Calculated properties

crystal, space group, system, theory, remark, result, observed
Pb7S5Te2, P-1, "Cu-for-Pb substitution (next to 5 S and 1 Te), sublattice concentration 1/14", WC, -, computed maximum gap around the Fermi energy 0.416 eV; computed HOMO-LUMO energy gap ΔEHL 0.000 eV, -
BN, P-6m2, "sheet, 1 layer", LDA, -, EA 1.48 eV, "BN (cubic, F-43m): electron affinity -0.3 eV"
LaPd2As2, Fmmm, -, PBEsol, -, electronic density of states near the Fermi level (within about 0.4 eV) 0.362 states/eV per atom, -
MgZn2Te3, P-4m2, -, PBEsol, -, lattice parameter a 4.362 Å; c-axis lattice parameter 18.71 Å, -
Li2MgZrO4, I-4m2, "(100) surface, 10.5 Å film", PBEsol, -, EA 2.21 eV, -
rock-salt CaO, Fm-3m, -, PBE, -, volume 14.1 A^3/atom, "volume 13.92 Å³/atom (298 K, diffraction)"
cubic antiperovskite Na3OCl, -, "Se-for-Cl substitution, sublattice concentration 1/8", r2SCAN, -, substitution energy E_sub 2.43 eV, -
Hf2ZrCN2, P-3m1, "(10-10) surface, 8.4 Å film", MACE-MPA-0 (machine-learned potential), -, γ_surf 2.70 J/m^2, -
TiSi(010) surface, Cmmm, 10.5 Å thick film, WC, -, vacuum work function 3.69 eV, -
rocksalt NiO, -, -, LDA, not the ground state; doubtful, maximum local spin moment 0.001 Bohr magnetons, "ordered moment 1.8 μB (for Ni, antiferromagnetic)"
VCr2AlO6, R3, -, r2SCAN, not the ground state, magnetization M 0.80 Bohr magnetons per atom, -
Al3BN4, P-43m, -, PBE, -, formation energy from the elements -1.12 eV per atom, -